First-principles data

rVV10 predicts that C4H6N2S2Sn [Pmmn] (remark: doubtful) has a hole eff. mass (directional harmonic avg.) of 1.538 m_e. TASK predicts that Ga2Sb2Se3Te3 [R3m] has a theoretical band gap of 0.00 eV. As measured, unstrained CaNNi (P42/mmc) has a volume of 14.98 Å³/atom (diffraction). MACE-MPA-0 (machine-learned potential) gives CaNNi [P4/mmm] (under uniaxial strain of -1.6% in the [001] direction) a V/N of 14.7 A^3/atom. DFT-PBEsol gives Cu5PtTi4 [P3m1] a crystal density of 8.474 g/cm³, a mean distance to the closest neighbouring atom of 2.625 Å, a lattice parameter a of 2.681 Å, a cell length c of 22.16 Å and an avg. NN distance at the Ti site (12 neighbors) of 2.751 Å. DFT-PBEsol gives CrN3NbTi [P3m1] ((10-10) in-plane biaxial strain of +2.25%) a cell length c of 7.395 Å, a crystal density of 6.708 g/cm³, a mean distance to the closest neighbouring atom of 2.084 Å, a shortest N–neighbor distance in the first coordination shell of 2.045 Å, a d_max from N to its first coordination shell of 2.215 Å and a relative change in the (10-10) interplanar spacing of -1.630 %. DFT-PBEsol gives Cd4S2SeTe [P3m1] (-3% [0001] uniaxial strain, lateral dimensions fixed) an elastic strain energy of 6.966 meV atom⁻¹ and a σ (uniaxial, tension positive) of -2.525 GPa. r2SCAN+D3(BJ) gives AlBiO3 [C2/m] ((001) in-plane biaxial strain of +1%) an electron band mass of 0.74 m_e. DFT (r2SCAN) predicts that Ca6LiN3Na2Se3 [C2/m] ((100) in-plane biaxial strain of +1.5%) has a theoretical smallest direct gap of 1.148 eV. hybrid DFT (HSE06) predicts that MgHgZn2Te4 [Amm2] has a theoretical smallest direct gap of 1.355 eV. BEEF-vdW predicts that CoGaGe [Pnma] ((001) in-plane biaxial strain of -2.25%) has a theoretical band gap of 0.00 eV. hybrid DFT (HSE06) predicts that Cu2MnS3SeSi [Cm] (2.5 GPa) has a maximum spin magnetic moment on a single atom of 4.460 μ_B. TASK predicts that BaLiS3Y [P21/m] has a theoretical smallest direct gap of 3.054 eV. hybrid DFT (HSE06) predicts that AlCdMg6 [P4/mmm] has a formation energy per atom of -0.02 eV per atom. MACE-MPA-0 (machine-learned potential) gives 4H-Ge ([0001]–[11-20] shear strain: +1.5%) a softest optical mode frequency at q = 0 (negative if unstable) of 57.89 cm-1. DFT (r2SCAN) predicts that Cd2Mg2S5Zn [R3m] (at the lattice parameters of Mg2Cd2ZnSe5) has a mean distance to the closest neighbouring atom of 2.741 Å and an avg. NN distance at the S site (6 neighbors) of 2.767 Å. MACE-MPA-0 (machine-learned potential) predicts that InLuN4Sc2 [P2/m] has a softest optical mode frequency at q = 0 (negative if unstable) of 112.3 cm-1. DFT (r2SCAN) predicts that AlMo3Nb3Ta [R3] has a V/N of 16.8 A^3/atom. DFT (r2SCAN) predicts that LuNi2Ru6Sc3 [R3m] has a V/N of 15.8 A^3/atom. r2SCAN+D3(BJ) gives Br2Ca3Fe2O5 [I4/mmm] a lattice parameter a of 3.856 Å, a cell length c of 25.05 Å, a crystal density of 4.205 g/cm³, a mean distance to the closest neighbouring atom of 2.253 Å, a shortest O–neighbor distance in the first coordination shell of 1.901 Å and a d_max from O to its first coordination shell of 1.941 Å. hybrid DFT (HSE06) predicts that EuGe2-type BaSi2 (+1.6% [11-20] uniaxial strain, lateral dimensions fixed) has a D(E) averaged from about 0.2 eV below to about 0.2 eV above EF of 0.208 states/eV per atom and a mean magnitude of the group velocity on the Fermi surface of 6.692 10⁵ m/s. DFT (r2SCAN) gives B6VW4 [Cmmm] (at the lattice parameters of Ta4VB6) a D(E) averaged from about 0.4 eV below to about 0.4 eV above EF of 0.412 states/eV per atom. DFT-PBEsol predicts that Ga2S2Te [I41md] ((110) in-plane biaxial strain of -2%) has a V/N of 24.5 A^3/atom. SevenNet-0 (machine-learned potential) gives Ge2Hf3N8Si [R3m] a formation energy per atom of -0.94 eV per atom. r2SCAN+SOC gives Hf2Sn [I4/mmm] (-1.5% biaxial strain in the (001) plane) a mean magnitude of the group velocity on the Fermi surface of 3.258 10⁵ m/s, an elastic strain energy of 6.595 meV atom⁻¹ and a ⟨σ∥⟩ (tension positive) of -3.305 GPa.